Calculated properties

Formula & Symmetry & Case & Theory & Remark & Result & experiment \\
\hline
In$_2$BiTe$_3$ & P$\bar{3}$m1 & (10$\bar{1}$0) surface, d$_{slab}$ = 15.3 Å & PBE & doubtful: it includes the strain energy of another functional's geometry & γ$_{surf}$ 0.3 J m-2 & - \\
BiInSe$_3$ & C2/m & freestanding sheet, 1 ML & HSE06@PBE & - & computed bandgap energy 1.1 eV & BiInSe3 (alloy, R-3m): band gap = 0.85 eV (film, optical) \\
TiGeSi & Fdd2 & (110) surface, d$_{slab}$ = 6.4 Å & PBEsol & - & mean nearest-neighbour distance 2.557 Å; separation of the film's two opposite outermost atomic planes 4.393 Å; minimum atomic pair distance r$_{min}$ 2.499 Å & - \\
zinc blende GaSb & F$\bar{4}$3m & (110) surface, d$_{slab}$ = 8.8 Å & HSE06 & - & E$_{vac}$ − E$_{CBM}$ 3.8 eV & electron affinity = 4.06 eV (single crystal, (110) face, photoelectric threshold minus gap) \\
WMo & Cmmm & (100) surface, d$_{slab}$ = 4.7 Å & PBEsol & - & mean nearest-neighbour distance 2.644 Å; separation of the film's two opposite outermost atomic planes 2.968 Å; minimum atomic pair distance r$_{min}$ 2.630 Å & - \\
YScN2 & P4/mmm & O substituting for N (next to 4 Sc and 2 Y), 1 in 16 & PBEsol & - & ΔE$_{sub}$ -3.2 eV & - \\
MnCo$_3$Si$_4$ & R3 & - & PBEsol & - & cell length a 6.248 Å; lattice parameter c 7.638 Å; theoretical density 6.637 g/cm^3; mean nearest-neighbour distance 2.282 Å; mean bond length at the Mn site for 13-fold coordination 2.529 Å & - \\
BN & F-43m & - & HSEsol & - & computed direct band gap 10.49 eV & BN (hexagonal (h-BN), P63/mmc): smallest direct gap = 6.4 eV (film, 300 K, photocurrent spectroscopy) \\